Calculations on C11H9CuN2O6P in P-1 with r2SCAN+rVV10 yield a field gradient Vzz (Cu) of -8.57 ×10²¹ V/m², a field gradient's asymmetry (Cu) of 0.19, a quadrupole coupling size (Cu) of 45.6 MHz, a highest NQR line (Cu) of 22.9 MHz, a field gradient Vzz (P) of -3.00 ×10²¹ V/m² and a field gradient's asymmetry (P) of 0.63.
Calculations on Mg2Hf2Rh3 in R-3m with r²SCAN yield a resistivity times mean free path along worst axis of 22.8 ×10⁻¹⁶ Ω m².
Calculations on MnGa2Te3S in P1 with r2SCAN+rVV10 yield an elastic constant (C45) of -0.5 GPa, an elastic constant (C46) of -0.4 GPa and an elastic constant (C56) of 1.2 GPa.
With r²SCAN, we obtain for La2YbNbO6 in P21/c an electrons per atom (filled shells, La 5d) of 1.2, a band centre from the valence band top (filled shells, La 5d) of -6.06 eV, an electrons per atom (filled shells, La 4f) of 0.3, a band centre from the valence band top (filled shells, La 4f) of -4.32 eV, an electrons per atom (filled shells, Yb 5d) of 0.9 and a band centre from the valence band top (filled shells, Yb 5d) of -6.05 eV.
With r2SCAN+rVV10 shifted to the HSE06 gap, we obtain for C16H14INO in P21 a refractive index at long wavelengths of 1.81, an electronic permittivity of 3.28, a refractive index at 589 nm of 1.87, a birefringence at long wavelengths of 0.324, a birefringence at 589 nm of 0.389 and a Abbe number of 18.
With r2SCAN shifted to the HSE06 gap, we obtain for SrIn2S4 in Cmcm a refractive index at long wavelengths of 2.61, an electronic permittivity of 6.80, a refractive index at 589 nm of 2.96, a birefringence at long wavelengths of 0.067, a birefringence at 589 nm of 0.176 and an onset of direct absorption at 1 per μm of 1.99 eV.
With r²SCAN, we obtain for Fe2Ni3 in C2/m an interband ε2 (0.5 eV) of 42, an interband ε2 (0.75 eV) of 29, an interband ε2 (1 eV) of 29, an interband ε2 (1.25 eV) of 23, an interband ε2 (1.5 eV) of 28 and an interband ε2 (2 eV) of 28.
With HSE, we obtain for Rb4MgCdSn2 in C2/m a calculated band gap of 0.5 eV.
Calculations on Ni5Pt in P4/mmm with r²SCAN (remark: metallic, and in good metals electrons carry most of the heat) yield a bulk over shear modulus of 2.29, a longitudinal sound speed of 5.46 km/s, a transverse sound speed of 2.87 km/s, a mean sound speed of 3.21 km/s, a Debye temperature of 423 K and a minimum lattice thermal conductivity of 1.2 W/(m K).
With HSE, we obtain for YBiO3 in C2/m a calculated least direct gap of 3.94 eV, a calculated band gap with spin-orbit coupling of 3.10 eV and a calculated least direct gap with spin-orbit coupling of 3.79 eV. As measured, YBiO3 (defective fluorite-type cubic, Fm-3m) has a smallest direct gap of 3.6 eV (film, spectroscopic ellipsometry and optical transmission).
Calculations on Rb4AuCl3 in Cmmm with r2SCAN+rVV10 yield an electron mass (along c) of 0.40 m_e, an electron mass (along b) of 1.9 m_e and an electron mass (along a) of 2.3 m_e.
With r²SCAN, we obtain for AgPtGaO4 in Imma a shear modulus of 45.6 GPa, a Young's modulus of 125 GPa, a Poisson ratio of 0.37, a density of 8.57 g/cm³, a hydrostatic bulk modulus of 160 GPa and a universal anisotropy index of 0.61.